Na3PO4 (Pnma) by r2SCAN, of the electrons alone, at long wavelengths => optical index n 1.516, optical anisotropy Δn 0.006 [experiment: Na3PO4 (P-421c): refractive index = 1.499 (at 589 nm, middle principal value)]
tetragonal BiOCl (P4/nmm) by DD-RSH-CAM with spin-orbit coupling => calculated energy by which the lowest direct gap exceeds the band gap with the DD-RSH-CAM functional 0.55 eV
tetragonal Ta5Ga3 intermetallic (No. 140) by r2SCAN meta-GGA => theoretical density 13.94 g cm⁻³, signed distance to the hull of all other phases (positive above) 14 meV per atom, E_coh 6.37 eV atom⁻¹, density of states at the Fermi level 0.54 per eV per atom
rhombohedral ordered Ga0.5Al0.5Se (No. 160) by r2SCAN+rVV10 => volume 24.7 Å^3/atom
Cs2NaAsO4 (P21/m) by r2SCAN meta-GGA (remark: without LO-TO splitting) => highest-frequency Γ mode without LO–TO splitting 814 cm^-1
monoclinic Na3WN3 (sodium tungsten nitride) (No. 9) by r2SCAN meta-GGA => clamped-ion dielectric permittivity ε(∞) 4.21, lowest optic-mode frequency ω_opt,min 53 cm^-1, max. Gamma-point phonon frequency (incl. LO/TO splitting) 1004 cm^-1, Reststrahlen band width (Re ε < 0) within 770–1250 cm⁻¹ 73 cm^-1
β-AgMgSb (No. 129) by r2SCAN meta-GGA => width of the energy window where the principal components of Re ε differ in sign 0.00 eV, chroma in the L*a*b* color space 7, L* colour parameter 75, CIELAB a* 3, CIE b* -6, minimum ħω_p over polarizations 1.92 eV
tetragonal ThBi2 intermetallic (No. 129) by linear response in PBEsol => dimensionless e-ph coupling constant 0.27
Y2SiS (I41/amd) by r2SCAN with the coupling to phonons => r2SCAN Sommerfeld coefficient 1.60 mJ/(mol K²)
hexagonal Li2O2 (lithium oxide) (No. 189) by r2SCAN meta-GGA => K_0 82 GPa [experiment: Li2O2 (P63/mmc): bulk modulus = 94.77 GPa (powder, synchrotron XRD in a diamond anvil cell to 57 GPa)]
LaRhBe4Si2 (P4/mmm) by r2SCAN+rVV10 => enthalpy of formation -0.26 eV atom⁻¹
orthorhombic ScSiH (No. 63) by r2SCAN+rVV10 => net spin moment 0.00 μB/atom
Li3(OH)2I (Pmmn) by HSE06 hybrid DFT => calculated lowest direct bandgap 4.49 eV
triclinic SnI3Cl3 (No. 2) by r2SCAN+rVV10 => net spin moment 0.00 μB/atom
orthorhombic RbSbClF5 (No. 63) by HSE06 hybrid DFT => calculated band gap 5.62 eV
KNi3HgS2 (R-3m) by r2SCAN meta-GGA => theoretical density 5.46 g cm⁻³, signed distance to the hull of all other phases (positive above) 37 meV per atom, E_coh 3.55 eV atom⁻¹, density of states at the Fermi level 0.41 per eV per atom